With rev-vdW-DF2, we obtain for Cd4SSe2Te (R3m, #160) a lowest optical-branch frequency at the BZ center (negative for an imaginary mode) of 13.16 cm⁻¹. With GGA-PBEsol, we obtain for L21 ScAg2In a near-Fermi-level density of states (DOS, window half-width ≈ 0.2 eV) of 0.390 states/eV per atom, an average electron speed at the Fermi level of 6.210 10⁵ m/s, an unscreened plasma energy averaged over polarisation directions of 4.668 eV and a direction-averaged resistivity scaling figure of merit (ρ_0λ) of 14.55 10⁻¹⁶ Ω m². With HSE, we obtain for LuIr (P63/mmc) (-1.2% uniaxial strain along [0001]) a V/N of 22 Å³/atom. In experiments on unstrained LuIr (Pm-3m), the volume is 18.46 Å³/atom (diffraction). With GGA-PBEsol, we obtain for ScBiSe (I4/mmm) an elastic stiffness coefficient c44 of 14.09 GPa, an isotropic Poisson ratio (VRH) of 0.325, a longitudinal wave velocity of the polycrystalline aggregate of 3.704 km/s, a transverse acoustic velocity v_T in polycrystalline form of 1.887 km/s and a Debye temperature Θ_D from the average sound velocity of 217.5 K.